At the r²SCAN+rVV10 level, ZrTaCN (space group R3m, rhombohedral) shows a volume of 11.6 Å³/atom. At the DFT-PBE level, IrPt3Si4 (space group Pm) shows a volume of 15.1 Å³/atom. According to DFT-PBE, MoSi (space group Cmmm, orthorhombic) has a volume of 14.5 Å³/atom. At the MACE-MPA-0 (machine-learned potential) level, ZrHf3O8 (space group P-4m2) shows a volume of 14.4 Å³/atom. At the DFT-PBE level, hcp Pd (space group P63/mmc) shows a volume of 15.4 Å³/atom. In experiments on Pd (Fm-3m), the volume is 14.71 Å³/atom (diffraction). According to DFT-PBE, Hg4ZnTe5 (space group I-4m2, tetragonal) (+1.5% biaxial strain parallel to (110)) has a volume of 35.8 Å³/atom. According to DFT-PBE, Mo2Nb4C3N3 (space group P3m1, trigonal) has a volume of 10.6 Å³/atom. According to DFT-PBEsol, HfPtSi (space group Pnma, orthorhombic) (under uniaxial strain of +1.5% in the [001] direction) has a volume of 15.9 Å³/atom. As measured, unstrained HfPtSi (Pnma) has a volume of 15.91 Å³/atom (diffraction). At the PET-OMat-S (machine-learned potential) level, Ni (space group Fm-3m, cubic) shows a volume of 10.8 Å³/atom. As measured, it has a volume of 10.94 Å³/atom (diffraction). At the DFT-PBEsol level, ScInAl2N4 (space group I-4, tetragonal) shows a volume of 12.5 Å³/atom. At the DFT-PBEsol level, Ga6P5As (space group P-4m2, tetragonal) shows a volume of 20.5 Å³/atom. At the PBE+D3(BJ) level, NbW3SSe7 (space group P3m1, trigonal) (under uniaxial strain of +1% in the [1-100] direction) shows a volume of 19.9 Å³/atom. At the MACE-MPA-0 (machine-learned potential) level, TaWC2 (space group C2/m, monoclinic) (-0.75% biaxial strain parallel to (001)) shows a volume of 10.8 Å³/atom. According to PET-OMAD-S (machine-learned potential), AlSbO4 (space group P3121) (+3% biaxial strain in the (0001) plane) has a volume of 16.3 Å³/atom. At the PBE+U level, Li5CrNi4O10 (space group R-3m, rhombohedral) shows a volume of 8.8 Å³/atom. According to vdW-DF-cx, cubic Mg2Sn has a volume of 26.2 Å³/atom. Experiment gives Mg2Sn (Fm-3m) a volume of 25.80 Å³/atom (diffraction). At the DFT-PBEsol level, CdMg4SeTe4 (space group R-3m, rhombohedral) shows a volume of 25.0 Å³/atom. According to DFT-PBEsol, C40 TaSi2 (space group P6422, hexagonal) (under uniaxial strain of -1.5% in the [1-100] direction) has a volume of 14.2 Å³/atom. As measured, unstrained TaSi2 (P6422) has a volume of 14.47 Å³/atom (diffraction). At the MS2 level, Si2GeSn (space group P-4m2, tetragonal) (-2% biaxial strain parallel to (001)) shows a volume of 23.5 Å³/atom. At the PET-OMat-S (machine-learned potential) level, NbZr2O6 (space group P-3m1, trigonal) (+1% biaxial strain parallel to (11-20)) shows a volume of 11.1 Å³/atom. At the CHGNet 0.3.0 (machine-learned potential) level, Bi2O2Se (space group I4/mmm, tetragonal) shows a volume of 19.2 Å³/atom. When it is measured, the volume is 18.49 Å³/atom (diffraction). At the SevenNet-0+D3(BJ) (machine-learned potential) level, TiGeO4 (space group Pmn21, orthorhombic) shows a volume of 10.0 Å³/atom. At the PET-OMat-S (machine-learned potential) level, NbMo3N4 (space group P-6m2, hexagonal) shows a volume of 10.3 Å³/atom. At the DFT-PBEsol level, Ge2Sn2S3Se (space group Cm, monoclinic) shows a volume of 22.1 Å³/atom. At the SevenNet-0 (machine-learned potential) level, AuAg2In3 (space group Amm2, orthorhombic) (under uniaxial strain of -2% in the [100] direction) (remark: doubtful: it relaxed to a cell whose proportions differ from the given one's by over 8%) shows a volume of 21.5 Å³/atom. According to DFT-PBEsol, Hf2TiVO8 (space group Cm, monoclinic) (under uniaxial strain of -2.25% in the [001] direction) has a volume of 13.0 Å³/atom. At the DFT-PBEsol level, Si7Ge (space group P-43m, cubic) shows a volume of 20.4 Å³/atom. According to PET-OMat-S (machine-learned potential), double perovskite Sr2MgMoO6 (space group I4/m, tetragonal) (under uniaxial strain of -2.4% in the [100] direction) has a volume of 12.5 Å³/atom. In the lab, unstrained Sr2MgMoO6 (P-1) shows a volume of 12.29 Å³/atom (diffraction). At the DFT-PBEsol level, Pb2ZrSnO6 (space group Fm-3m, cubic) (at 7.5 GPa) shows a volume of 13.3 Å³/atom. At the revPBE level, cubic BaZrO3 (space group Pm-3m, cubic) shows a volume of 15.4 Å³/atom. In the lab, it shows a volume of 14.73 Å³/atom (diffraction). At the DFT-PBE level, antiperovskite Cr3GaN (-2.4% biaxial strain parallel to (001)) shows a volume of 10.8 Å³/atom. At the DFT-PBE level, SbGa2N2As (space group I-4m2) shows a volume of 17.8 Å³/atom.